| compound | space group | system | method | remark | computed band gap [eV] | observed |
|---|---|---|---|---|---|---|
| ferroelectric lithium tantalate | - | - | HSE06, corrected for spin-orbit coupling | - | 5.31 | optical gap 4.7 eV (near-stoichiometric ferroelectric LiTaO3, UV-visible-NIR absorption) |
| t-tellurium | - | geometry: r2SCAN-rVV10 | CAM-B3LYP | - | 2.87 | band gap 0.33 eV (hexagonal) |
| orthorhombic bismuth oxyiodate | Pca2_1, No. 29 | - | r²SCAN | - | 2.89 | optical gap 3.2 eV (powder, indirect, hydrothermal 24 h, 30 nm crystallites, diffuse reflectance Tauc plot) |
| La2ZrS5 | Pnma | on the r2SCAN structure | G0W0 from r2SCAN, plus r2SCAN's shift by spin-orbit coupling | - | 2.25 | - |
| PbBrF | P4/nmm | - | PBE0 | - | 4.25 | - |
| orthorhombic K2AgVS4 | Fddd, No. 70 | - | HSE06+D3 | - | 2.34 | - |
| manganese germanium diphosphide chalcopyrite | - | geometry: r2SCAN | PBEsol-1/2 | - | 1.10 | - |
| triclinic KSbSe2 | P-1, No. 2 | geometry: r2SCAN-rVV10 | G0W0 from r2SCAN | - | 2.45 | - |
| monoclinic K4Ge(P2S6)2 | C2/c, No. 15 | geometry: r2SCAN-rVV10 | CAM-B3LYP | - | 5.95 | K4Ge(P2S6)2 (monoclinic): band gap 3.0 eV (single crystal) |
| monoclinic indium tantalate | - | geometry: r2SCAN | QSGW | - | 6.90 | - |
| chalcostibite CuSbS2 | Pnma | - | r2SCAN0 | - | 2.41 | band gap 1.5 eV (direct, p-type) |
| olivine lithium iron phosphate | - | lattice parameters and atomic positions from r2SCAN+U | HSE | - | 4.14 | - |
| zircon-type neodymium vanadate | - | - | revPBE+D3 | 4f levels left out | 2.99 | optical gap 3.72 eV (zircon, single crystal, 298 K, direct, from Urbach-edge fit, optical absorption) |
| orthorhombic AgTe | Pnma, No. 62 | geometry: r2SCAN-rVV10 | HISS | - | 1.07 | band gap 0.73 eV (orthorhombic) |
| red bronze KMo3O9 | C2/m, No. 12 | - | HSE06+D3 | - | 1.10 | - |
| orthorhombic perovskite strontium plumbate | - | geometry: r2SCAN | HSE06 with spin-orbit coupling | - | 1.36 | band gap 1.76 eV (optical) |
| B4C | Cm | - | r2SCAN0 | - | 4.70 | B4C (R-3m): band gap 2.09 eV (optical measurements) |
| β-Ga2Se3 | Cc | - | GGA-PBEsol | - | 1.05 | band gap 1.98 eV (β, 300 K, electrical) |
| Tl2CdSnSe4 | I-42m | - | HSE | - | 1.28 | band gap 1.39 eV (optical) |
| RbBO2 | R-3c | - | HSE | - | 5.59 | - |
| defect chalcopyrite zinc thiogallate | - | geometry: r2SCAN | DD-RSH-CAM with spin-orbit coupling | - | 4.12 | - |
| orthoferrite SmFeO3 | Pnma | on the r2SCAN+U structure | HSE | 4f levels left out | 3.61 | optical gap 2.06 eV |
| ZnCr2O4 | Fd-3m | - | revPBE | - | 1.66 | - |
| monoclinic sodium antimony disulfide | C2/c, No. 15 | geometry: r2SCAN | G0W0 from r2SCAN | - | 2.02 | optical gap 1.73 eV (at room temperature, by diffuse reflectance, on a powder) |